Simulation summary

Within DFT-PBEsol, a two-dimensional structure of W$_2$MoS$_4$Se$_2$ is found to have a m$_h$* (harmonic average over directions) of 0.497 m_e.

orthorhombic BaSr$_2$Ti$_3$O$_9$ (Cmmm, no. 65) was studied in SevenNet-0 (machine-learned potential), where its formation energy from the elements equals -3.16 eV/atom.

Within r2SCAN+rVV10+SOC, hexagonal NbSiC$_2$ (P6$_3$mc, no. 186) is found to have an electronic DOS in a window of about ±0.2 eV centered on the Fermi energy of 0.382 states/eV per atom.

Within DFT-r2SCAN, monoclinic HfPtNi$_2$Si$_4$ (Pm, no. 6) is found to have a density ρ of 8.697 g/cm^3, a mean NN distance of 2.354 Å, an a of 5.058 Å, a unit-cell parameter b of 3.508 Å, a c lattice constant of 6.701 Å and a conventional unit cell angle β of 104.4 °.

Within DFT (LDA), trigonal Sn$_3$S$_4$Se$_2$ (P$\bar{3}$m1, no. 164) (-1.5% equibiaxial strain in (0001)) is found to have an electron effective mass m* of 0.32 m_e.

cubic SnZrO$_3$ (Pm$\bar{3}$m, no. 221) (at the lattice parameters of PbZrO$_3$) was studied in DFT-HSE06, where its calculated min. direct gap equals 2.691 eV.

Ni2AlAs (Pmn21) was studied in DFT-PBEsol (remark: doubtful), where its density of states at the Fermi level equals 0.347 states/eV per atom.

Within DFT (LDA), orthorhombic BaSrZrHfO$_6$ (Pmmm, no. 47) is found to have a calculated band gap of 3.41 eV.

monoclinic YSc$_6$InN$_8$ (C2/m, no. 12) (under 3 GPa pressure) was studied in DFT-PBE, where its a equals 10.22 Å, its unit-cell parameter b equals 4.581 Å, its c lattice constant equals 9.102 Å, its density ρ equals 5.095 g/cm^3, its mean NN distance equals 2.239 Å and its shortest center-to-vertex distance in the Sc coordination polyhedron equals 2.198 Å.

Within vdW-DF-C09, rhombohedral MgNiTi$_2$O$_6$ (R3, no. 146) (under 2.5 GPa pressure) is found to have a largest atomic spin magnetic moment of 1.494 μB.

Within r2SCAN+rVV10, tetragonal WSe$_3$ (P4/ncc, no. 130) is found to have a calculated band gap of 0.45 eV.

ScPb2NbO6 (Amm2) (-1.5% biaxial strain in the (001) plane) was studied in WC, where its electron effective mass m* equals 0.97 m_e.

Within DFT-PBEsol, cubic Sr$_3$PCl$_3$ (Pm$\bar{3}$m, no. 221) is found to have a m$_h$* (harmonic average over directions) of 0.394 m_e.

rock-salt GaN (Fm-3m) was studied in DFT-PBE, where its V/N equals 9.7 Å³ per atom. In the lab, GaN (P63mc) shows a volume of 11.52 Å³/atom (diffraction).

Within PBE+D3(BJ), hexagonal SnO$_2$ (P6$_3$mc, no. 186) (+3% equibiaxial strain in (0001)) is found to have a strain along the (0001) plane normal of -4.865 %.

Within Tersoff (force field), zinc-blende Si$_{0.5}$Ge$_{0.5}$ (F$\bar{4}$3m, no. 216) is found to have a V/N of 21.3 Å³ per atom.

tetragonal Sc$_2$BC$_2$ (I4/mmm, no. 139) was studied in WC, where its electronic DOS in a window of about ±0.2 eV centered on the Fermi energy equals 0.368 states/eV per atom.

Within DFT-PBEsol, orthorhombic Ta$_2$O$_5$ (Pbam, no. 55) (+1.2% shear, axes [100] and [010]) is found to have a mean NN distance of 1.864 Å, a shortest center-to-vertex distance in the O coordination polyhedron of 1.819 Å and a distance from oxygen to the furthest atom in its first coordination sphere of 2.043 Å.

Within PET-OMat-S (machine-learned potential), monoclinic W$_4$Mo$_3$ (C2/m, no. 12) (uniaxial strain ∥ [001]: -0.75%) is found to have a total energy per atom referenced to zero strain of 0.989 meV/atom and a σ$_{uniaxial}$ (tensile > 0) of -2.650 GPa.

Within PBE+U, orthorhombic Mn$_2$Al$_4$O$_9$ (Pbam, no. 55) is found to have a formation energy from the elements of -2.80 eV/atom.

Within DFT-PBEsol, Ti2GaB (P63/mmc) is found to have a lowest zone-centre optic mode frequency (negative when imaginary) of 83.10 1/cm.

Within DFT-PBEsol, orthorhombic MoPt$_2$Si$_3$ (Pmc2$_1$, no. 26) is found to have a V/N of 14.5 Å³ per atom. Experimentally, it has a volume of 14.57 Å³/atom (293 K, diffraction).

rhombohedral ordered Mg$_{0.5}$Zn$_{0.5}$O (R$\bar{3}$m, no. 166) (uniaxial strain ∥ [11$\bar{2}$0]: +1%) was studied in MACE-MPA-0 (machine-learned potential) (remark: without LO-TO splitting), where its maximum zone-center phonon frequency (no LO-TO splitting) equals 541 1/cm.

Within DFT-r2SCAN, antiperovskite La$_3$AlC (-3% equibiaxial strain in (001)) (remark: doubtful: the k-mesh, or the interpolation on it, may be too coarse) is found to have an electronic DOS in a window of about ±0.2 eV centered on the Fermi energy of 0.622 states/eV per atom.